First-principles data

compound; space group; method; remark; result; measured
Nb₃SrSe₆; #193; r2SCAN+rVV10; -; formation energy per atom -1.32 eV per atom; -
AlNi₆Hf; #123; r²SCAN; -; "width of the hyperbolic frequency range 0.00 eV; mean imaginary part of the interband dielectric function from 800 to 2500 nm 37"; -
PdSc₃O; #140; r²SCAN; -; "absorption cross section per particle volume (C_abs/V) for a small sphere immersed in water, 400 to 700 nm 18 μm²/μm³; absorption cross section per particle volume (C_abs/V) for a small sphere immersed in water, 700 to 1350 nm 7.7 μm²/μm³"; -
Mo₂ZnBa₃O₉; #5; r2SCAN+U; -; "average Ba Bader charge 1.60 e; average Zn Bader charge 1.40 e; average Mo Bader charge 2.59 e; average O Bader charge -1.26 e"; -
U₂PaNa₃N₆; #12; r²SCAN; -; "density of states effective mass for electrons 11 m₀; Nc at room temperature 9e+20 per cm³; gap to the next-higher conduction band in the same spin channel 0.00 eV; hole effective mass mp* 20 m₀; hole density-of-states effective mass 22 m₀; effective density of states for holes at room temperature 2.6e+21 per cm³"; -
ordered SrTe₀.₇₅Se₀.₂₅; #13; r2SCAN + spin-orbit coupling; -; "valence-band spin-splitting energy 0.00 meV; valence-band spin-splitting coefficient α 0.00 eV Å; conduction-band spin splitting 0.00 meV; conduction band spin splitting parameter αc 0.00 eV Å"; -
CoSn₂V₃P₆O₂₄; #1; r2SCAN+U; -; formation energy per atom -2.32 eV per atom; -
PaBe₂K₃O₆; #164; r²SCAN; -; "potassium 3p occupation number per atom 5.9; DOS-weighted average of E − E_VBM over occupied K 3p states -12.47 eV; protactinium 6d occupation number per atom 1.7; DOS-weighted average of E − E_VBM over occupied Pa 6d states -2.86 eV; protactinium 5f occupation number per atom 1.5; DOS-weighted average of E − E_VBM over occupied Pa 5f states -1.73 eV"; -
Mn₂TlRb₃Br₈; #164; r2SCAN+U+rVV10; -; formation energy per atom -1.46 eV per atom; -
AlTi₃C; #221; r²SCAN; -; B0 162 GPa; bulk modulus = 140.4 GPa (powder)
In₅Ag₄; #12; r²SCAN; -; "CIELAB lightness L* 92; a* coordinate in CIELAB color space 0.00; color parameter b* -1; C* 1"; -
InCu₄Y₂Ge₃; #115; r²SCAN; -; "λ at the reflectance dip 740 nm; reflectivity at the dip 47 %"; -
ZnIr₆Fe₂; #136; r²SCAN; -; "density of states at the Fermi level with spin-orbit coupling 0.80 per eV per atom; cohesion energy calculated with SO coupling 5.52 eV per atom"; -
HfCrAl4; Pmma; r²SCAN; -; magnetic moment 0.00 μB per atom; -
Ga₃Sc₂Ca; #123; r²SCAN; -; "elastic stiffness C11 79.5 GPa; elastic stiffness C12 55.9 GPa; elastic stiffness C13 56.2 GPa; elastic stiffness C33 89.1 GPa; elastic stiffness C44 58.2 GPa; elastic stiffness C66 62.7 GPa"; -
RhPd2Au; R-3m; r²SCAN; metallic, and in good metals electrons carry most of the heat; "K/G 2.92; speed of longitudinal sound waves 4.39 km/s; transverse sound velocity 2.13 km/s; Debye velocity 2.39 km/s; Debye temperature 287 K; κ_min 0.78 W/mK"; -
AuAg₃Se₂; #155; r²SCAN; -; volume 22.3 A^3/atom; AuAg3Se2 (I4132): volume = 20.62 Å³/atom (diffraction)
Ca₈As₅S; #82; r2SCAN+rVV10; -; "absorption cross section per particle volume (C_abs/V) for a small sphere immersed in water, 400 to 700 nm 3.9 μm²/μm³; absorption cross section per particle volume (C_abs/V) for a small sphere immersed in water, 700 to 1350 nm 4.7 μm²/μm³"; -
Ca₃As₂O₈; #12; HSE; -; "calculated minimum vertical gap between the valence and conduction bands 5.61 eV; calculated band gap including spin-orbit coupling 5.48 eV"; -
BaSrCa2Pt; P4/mmm; r²SCAN; -; "dNN(Ca–Pt) 2.90 Å; dNN(Sr–Pt) 3.01 Å; dNN(Ba–Sr) 4.10 Å"; -
AuCuY; #63; r²SCAN; -; "absorption cross section per particle volume (C_abs/V) for a small sphere immersed in water, 400 to 700 nm 19 μm²/μm³; absorption cross section per particle volume (C_abs/V) for a small sphere immersed in water, 700 to 1350 nm 7.8 μm²/μm³"; -
Ca5Zn4Sn; P4/mmm; r²SCAN; -; "CIELAB lightness L* 80; a* coordinate in CIELAB color space -1; color parameter b* 2; C* 3"; -
ScYCa₂; #99; r²SCAN; -; "CIELAB lightness L* 84; a* coordinate in CIELAB color space -3; color parameter b* 13; C* 13"; -
AgFeSrP; #129; r²SCAN; -; maximum integrated spin magnetization within an atomic sphere 2.47 μ_B; -